We ran HSE06+D3 on Nd3Te4 (space group I-43d) and found that its volume is 29 Å³ per atom. In experiments on it, the volume is 29.95 Å³/atom (diffraction). We ran SCAN on marcasite-type ruthenium diantimonide and found that its volume is 21 Å³ per atom. When it is measured, the volume is 21.05 Å³/atom (diffraction). We ran PBE+U on CrF2 (space group P21/c) and found that its volume is 14 Å³ per atom. Experimentally, CrF2 (P21/c) has a volume of 12.96 Å³/atom (diffraction). We ran r2SCAN on KCu3S2 (space group C2/m) and found that its volume is 18 Å³ per atom. When it is measured, the volume is 18.23 Å³/atom (diffraction). When SbTeI (antimony telluroiodide) (space group C2/m, #12) is calculated with vdW-DF2, the volume is 42 Å³ per atom. As measured, SbTeI (C2/m) has a volume of 34.63 Å³/atom (diffraction). We ran optB88-vdW on half-Heusler HfCoSb and found that its volume is 19 Å³ per atom. We ran optB86b-vdW on CsYTe3O8 (space group R-3) and found that its volume is 17 Å³ per atom. Measurements on CsYTe3O8 (R-3) find a volume of 17.48 Å³/atom (298 K, diffraction). When Li₂EuGeS₄ (space group I4̄2m, #121) is calculated with vdW-DF3-opt2, the volume is 20 Å³ per atom.